C16H12Cl2HgN4O2 (P-1): theory against experiment

Volume. Calculations give 10.7 Å³/atom with r2SCAN+rVV10. Experiment gives 11.27 Å³/atom (85 K, diffraction).